Computed values

1. W2Mo2Se3Te5 in No. 8, at 4 GPa: r²SCAN+rVV10 (remark: doubtful) CBM effective mass 0.46 mₑ
2. bismuth oxyselenide in No. 139, +0.75% shear strain between [001] and [100]: PBEsol CBM effective mass 0.16 mₑ [observed: unstrained Bi2O2Se (body-centred tetragonal, I4/mmm): electron mass = 0.14 m_e (single crystal, in the basal plane, 10 K, ARPES)]
3. Pb2Cd3S4Se in No. 160: PBEsol CBM effective mass 0.65 mₑ
4. lithium orthovanadate in No. 13, -3% uniaxial strain along [010]: GLLB-SC CBM effective mass 4.05 mₑ